Computed values

| crystal | symmetry | case | functional | remark | result | measured |
|---|---|---|---|---|---|---|
| SnCdO₃ | R32 | - | HSE06@PBE | - | calculated energy band gap 1.84 eV | SnCdO3 (Pnma): optical gap 3.0 eV (at an unstated temperature) |
| GeBiSbTe₄ | R3m | 2D sheet, 2-layer stack | LAK | doubtful | ionization energy 4.18 eV | - |
| (010)-oriented AuRbBr₃ surface | C2/m | 14.9-Å-thick slab | PBE | - | surface energy 0.09 J m⁻² | - |
| CoNiCu | Imm2 | (100) surface, 6.2 Å film | PBEsol | - | magnetic moment per atom 0.81 μB per atom | - |
| ZrHfSe₂Te₂ | P2/m | S on the Te site (STe), 1-in-8 replacement | r2SCAN+D3(BJ) | - | cell length a 6.553 Å; lattice constant b 3.855 Å; unit cell dimension c 6.662 Å; average nearest-neighbor distance at the 3-coordinate dopant site 2.541 Å; ΔV/V (per-atom volumes) -1.223 % | - |
| Sn₂SiGeO₈ | Immm | - | PBEsol | - | bulk modulus K 200 GPa | - |
| (110)-oriented InSb-I surface | - | 13.9-Å-thick slab | PBEsol | doubtful: it includes the strain energy of another functional's geometry | surface energy 0.44 J m⁻² | - |
| MnNb | - | (010) surface slab, thickness ≈ 11 Å, indexed as {110} in the underlying cubic cell, Ti substituted for the outermost Mn | vdW-DF-cx | - | DOS within ~0.2 eV of EF 1.073 states/eV per atom | - |